{"compound": "Cs2NaVI6", "space_group": "C2/m", "method": "r²SCAN+rVV10", "remark": "the magnetic order is undecided", "maximum local magnetic moment [μ_B]": 1.96, "spontaneous magnetization [T]": 0.00}
{"compound": "monoclinic copper dichloride", "space_group": "No. 15", "method": "DFT (r2SCAN)", "maximum local magnetic moment [μ_B]": 0.58, "spontaneous magnetization [T]": 0.00, "energetic preference for ferromagnetism over the lowest-lying alternative ordering [meV per magnetic atom]": -1, "experimental value": "CuCl2 (monoclinic layered, C2/m): ordered moment = 0.5 μB (for Cu, 2 K, neutron powder diffraction)"}
{"compound": "hauerite (manganese disulphide)", "method": "DFT (r2SCAN)", "maximum local magnetic moment [μ_B]": 4.28, "spontaneous magnetization [T]": 0.00, "energetic preference for ferromagnetism over the lowest-lying alternative ordering [meV per magnetic atom]": -115, "experimental value": "ordered moment = 5 μB (for Mn, 4.2 K)"}
{"compound": "La2MgCoO6", "space_group": "P21/c", "method": "r²SCAN+U", "remark": "the magnetic order is undecided", "maximum local magnetic moment [μ_B]": 2.34, "spontaneous magnetization [T]": 0.29, "energetic preference for ferromagnetism over the lowest-lying alternative ordering [meV per magnetic atom]": 0.0}